DFT results

With WC, we obtain for Cu<sub>2</sub>TiP<sub>2</sub> (copper titanium phosphide) (P-3m1) a density of states within about 0.2 eV of the Fermi energy of 0.206 states/eV per atom.
Calculations on ordered Mg<sub>0.5</sub>Hg<sub>0.5</sub>SnS<sub>2</sub> (P2/m) with DFT (PBEsol) yield a density of states within about 0.2 eV of the Fermi energy of 0.200 states/eV per atom, a G<sub>H</sub> of 19.71 GPa, a modulus of elasticity (Hill average) of 53.97 GPa, a Poisson's ratio (Hill) of 0.369, a polycrystalline P-wave velocity of 4.073 km s⁻¹ and a v<sub>t</sub> (polycrystal) of 1.854 km s⁻¹.
With HSE06 hybrid DFT, we obtain for the Al-Sn compound Al<sub>4</sub>Sn (I4/m) a formation energy of 0.15 eV per atom.
With r2SCAN+D3(BJ), we obtain for Bi4P2Se3 (P-3m1) (remark: without LO-TO splitting) a highest Γ-point phonon frequency of 265 cm⁻¹.
Calculations on L12 TiPd3 (Pm-3m) (+0.75% biaxial strain in the (111) plane) with DFT (PBEsol) (remark: doubtful: the average over energy may be far from the value at the Fermi level itself, and can even change the other way) yield a density of states within about 0.2 eV of the Fermi energy of 0.573 states/eV per atom.
Calculations on BaSiF6 (Fm-3m) with vdW-DF-cx yield a B<sub>0</sub> of 50 GPa.
With r2SCAN-L, we obtain for AgAu3Sn (Cm) (remark: doubtful: it includes the strain energy of another functional's geometry) an enthalpy of mixing ΔH<sub>mix</sub> from the I4/m end members Ag<sub>4</sub>Sn and Au<sub>4</sub>Sn of -32.07 meV/atom.
With MACE-MPA-0 (machine-learned potential), we obtain for the Rh-Sn compound RhSn<sub>2</sub> (I4/mcm) (+2% isotropic strain within the (001) plane) (remark: without LO-TO splitting) a highest Γ-point phonon frequency of 153 cm⁻¹.
Calculations on Zr<sub>3</sub>Pt<sub>3</sub>Ge<sub>2</sub>C (I-4m2) with DFT (PBEsol) yield a Debye temperature (elastic) of 237.6 K.
With r2SCAN+SOC, we obtain for Ni<sub>3</sub>Sb (nickel antimonide) (P6<sub>3</sub>/mmc) a density of states within about 0.2 eV of the Fermi energy of 0.747 states/eV per atom.
With DFT (PBEsol), we obtain for MgZn<sub>2</sub>In<sub>2</sub>O<sub>6</sub> (magnesium zinc indium oxide) (R3m) (in the CdZn<sub>2</sub>In<sub>2</sub>O<sub>6</sub> lattice) a calculated bandgap of 0.59 eV.
With MS-PBEl, we obtain for the Ir-In compound Ir<sub>2</sub>In<sub>3</sub> (P-3m1) a density of states within about 0.2 eV of the Fermi energy of 0.588 states/eV per atom.
Calculations on TiP<sub>2</sub>O<sub>6</sub>F<sub>2</sub> (P-3m1) (+1.5% biaxial strain in (0001), no Poisson relaxation) with r2SCAN+D3(BJ) yield a calculated E<sub>g</sub> (direct) of 2.670 eV.
Calculations on the Mg-Pd-Al compound Mg<sub>5</sub>PdAl (P4/mmm) with HISS yield a B<sub>0</sub> of 53 GPa.
Calculations on SbNbO<sub>4</sub> (Cmc2<sub>1</sub>) (+0.8% isotropic strain within the (001) plane) with PET-MAD-S 1.6+D3(BJ) (machine-learned potential) yield a V/N of 13.8 Å3/atom. Experimentally, unstrained SbNbO4 (Pna21) has a volume of 13.47 Å³/atom (diffraction).
Calculations on ordered NdNiGe<sub>0.5</sub>Si<sub>0.5</sub> (P-6m2) with mBEEF yield a total magnetic moment per atom of 1.29 μ_B/atom.
With HSE06 hybrid DFT, we obtain for Ag<sub>2</sub>GeMoN<sub>4</sub> (I-4) (in the Na<sub>2</sub>GeMoN<sub>4</sub> lattice) a frequency of the lowest Γ-point optical mode (negative values denote imaginary frequencies) of 53.19 cm⁻¹.
Calculations on SrMgCdH<sub>6</sub> (strontium magnesium cadmium hydride) (P312) with DFT (PBEsol) yield a B<sub>0</sub> of 38 GPa.
With BEEF-vdW, we obtain for SrWF6 (P312) a V/N of 17.8 Å3/atom.
With HSEsol, we obtain for C (Fd-3m) (+3% isotropic strain within the (110) plane) a calculated E<sub>g</sub> (direct) of 6.099 eV. Measurements on unstrained C (diamond, Fd-3m) find a smallest direct gap of 7.4 eV (300 K).
Calculations on Zr<sub>3</sub>ZnN (zirconium zinc nitride) (Pm-3m) with MACE-MPA-0 (machine-learned potential) yield a V/N of 17.4 Å3/atom.
Calculations on IrIn2 (P4/mmm) with r2SCAN meta-GGA yield a formation energy of -0.21 eV per atom.
Calculations on Nb5Co (P4/mmm) with PET-OMat-S (machine-learned potential) yield an ω<sub>max</sub>(Γ) of the simulation cell of 232.3 cm⁻¹.
With rMS-RPBEl, we obtain for CoInO<sub>4</sub> (cobalt indium oxide) (P2<sub>1</sub>/c) a density of states within about 0.4 eV of the Fermi energy of 0.364 states/eV per atom, a spin polarization near E<sub>F</sub> of -91.91 % and a maximum local spin moment of 0.842 Bohr magnetons.